Task: estimate the PBEsol+D3 result for AgP₂ (#14).
Answer: hole effective mass m_h* harmonically averaged over directions 0.294 m₀

Task: estimate the PBE result for ScBi₂FeO₆ (#146) (+1.5% uniaxial strain along [0001]) (remark: not the ground state).
Answer: calculated bandgap 1.13 eV

Q: What does PBE give for CsLiCrO₄ (#216)?
A: The m_e* is 3.52 m₀.

Task: estimate the PBE result for Pt₃Zn₃Sn₂ (#6) (+1.6% uniaxial strain along [010]).
Answer: maximum first-shell bond length around tin 3.072 Å and mean lateral strain ε_lat -0.750 %

Task: estimate the BLYP result for ZnTiO₃ (#221) (at 8 GPa) (remark: without LO-TO splitting).
Answer: top zone-centre optical mode 659 1/cm

Task: estimate the r2SCAN result for CuAlTi₂O₆ (#146) (-1% uniaxial strain along [1-100]).
Answer: mean atomic volume 9.7 Å^3/atom

Task: estimate the PBE+D3(BJ) result for W3MoS3Se5 (Cm) (-0.8% biaxial strain in the (100) plane).
Answer: maximum first-shell bond length around sulfur 2.413 Å and out-of-plane strain normal to (100) 0.304 %

Q: What does PET-OMat-S (machine-learned potential) give for antiperovskite Sc₃AlC (remark: without LO-TO splitting)?
A: The top zone-centre optical mode is 443 1/cm.

Task: estimate the r2SCAN result for BiRuFe₂O₆ (#146) (at 5 GPa) (remark: not the ground state).
Answer: near-Fermi-level density of states (DOS, window half-width ≈ 0.2 eV) 0.528 states/eV per atom, spin polarisation of the electronic states near the Fermi level -68.23 % and highest spin moment of any atom 3.796 Bohr magnetons

Q: What does PBEsol give for GeTiO₄ (#149) (+0.5% biaxial strain in the (0001) plane)?
A: The m_e* is 1.86 m₀.

Q: What does CHGNet 0.3.0 (machine-learned potential) give for ZrVN₂ (#123) (+2.25% uniaxial strain along [110])?
A: The elastic strain energy is 3.279 meV/atom and the applied uniaxial stress (σ > 0 for tension) is 3.971 GPa.

Q: What does rev-vdW-DF2 give for HfZrSnS₆ (#156) (-2% biaxial strain in the (0001) plane)?
A: The calculated bandgap is 0.68 eV.

Task: estimate the HSE06@PBE result for SiC (P3m1) (+2.4% biaxial strain in the (10-10) plane, other dimensions held).
Answer: calculated lowest direct bandgap 3.863 eV
Experiment gives unstrained SiC (3C, F-43m) a smallest direct gap of 6.0 eV (298 K).

Q: What does PBEsol give for Ti₃NbSi₄ (#47)?
A: The mean atomic volume is 14.5 Å^3/atom.

Q: What does PBEsol give for GeF2 (P41212)?
A: The lowest ω_opt(Γ) (< 0 if imaginary) is 39.58 1/cm, the orientationally averaged electronic relative permittivity ε_r,∞ is 3.184, the orientationally averaged refractive index in the long-wavelength limit is 1.784 and the birefringence n_∥ − n_⊥ relative to the optic axis is 0.008.

Q: What does LDA give for ZrSiO4 (Cmmm) (remark: without LO-TO splitting)?
A: The top zone-centre optical mode is 851 1/cm.
In experiments on ZrSiO4 (zircon, tetragonal, I41/amd), the highest zone-centre phonon is 1008 cm⁻¹ (Raman spectroscopy).

Task: estimate the r2SCAN result for PtPdNi₂Ge₄ (#6) (-3% uniaxial strain along [001]).
Answer: near-Fermi-level density of states (DOS, window half-width ≈ 0.2 eV) 0.267 states/eV per atom

Q: What does rev-vdW-DF2 give for MnTiO₂Br₂ (#25)?
A: The highest spin moment of any atom is 4.302 Bohr magnetons.

Task: estimate the revPBE+D3(BJ) result for SrMgOTe (#63).
Answer: m_e* 0.24 m₀

Q: What does r2SCAN give for a 2D slab of ordered GaTe₀.₂₅Se₀.₂₅S₀.₅?
A: The mean NN distance is 2.398 Å, the vertical height h between the lowest and highest atoms is 4.994 Å, the unit cell dimension a is 3.769 Å, the length of lattice vector b is 6.480 Å and the average Ga-site bond length (4 nearest neighbors) is 2.449 Å.

Task: estimate the PBEsol result for ilmenite-type MgGeO3 (R-3).
Answer: formation energy -2.24 eV per atom
When MgGeO3 (phase not stated) is measured, the formation enthalpy is -2.5046 eV/atom (298 K).

Task: estimate the optB88-vdW result for Ta3W2C5 (C2/m) (remark: doubtful: it includes the strain energy of another functional's geometry).
Answer: formation energy -0.33 eV per atom

Q: What does r2SCAN give for YPb2NbO6 (P4/mmm)?
A: The crystallographic density D_x is 7.808 g/cm^3, the mean NN distance is 2.191 Å, the unit cell dimension a is 4.202 Å, the c-axis length is 8.337 Å and the average Y-site bond length (6 nearest neighbors) is 2.151 Å.

Task: estimate the Stillinger-Weber (force field) result for CdZn₂SSe₂ (#8) (+1% uniaxial strain along [100]).
Answer: elastic strain energy 0.694 meV/atom and applied uniaxial stress (σ > 0 for tension) 0.965 GPa

Task: estimate the HSEsol result for CdTaVO₆ (#2) (P-1 order with 67% unlike pairs) (remark: doubtful: it includes the strain energy of another functional's geometry).
Answer: energy relative to the Cm ordering -10.53 meV/atom

Q: What does LDA give for WTiSi₂ (#166)?
A: The near-Fermi-level density of states (DOS, window half-width ≈ 0.2 eV) is 0.582 states/eV per atom and the mean carrier speed at the Fermi energy is 3.999 10⁵ m/s.

Task: estimate the PBEsol result for ThSn₂O₆ (#162).
Answer: bulk elastic modulus 167 GPa

Task: estimate the PBE+U result for Cs₂Mn₃SiF₁₂ (#166).
Answer: mean atomic volume 17.1 Å^3/atom

Q: What does EAM (force field) give for D023 ZrAl3 (I4/mmm) (at 7.5 GPa)?
A: The mean atomic volume is 17.0 Å^3/atom.
As measured, ZrAl3 (I4/mmm) at ambient pressure has a volume of 17.26 Å³/atom (diffraction).

Q: What does AM05 give for fcc Ga?
A: The near-Fermi-level density of states (DOS, window half-width ≈ 0.2 eV) is 0.391 states/eV per atom, the mean carrier speed at the Fermi energy is 16.26 10⁵ m/s, the elastic stiffness coefficient c11 is 58.25 GPa, the elastic stiffness coefficient c12 is 61.32 GPa and the elastic stiffness coefficient c44 is 11.21 GPa.

Q: What does PBEsol give for a 2D slab of ZrMoSe₄ (+0.5% uniaxial strain in its plane, at right angles to a shortest lattice vector)?
A: The calculated bandgap is 0.00 eV.

Task: estimate the r2SCAN result for Y₃Si₆N₁₁ (#100) (at 6 GPa).
Answer: (V − V_0)/V_0 -3.720 %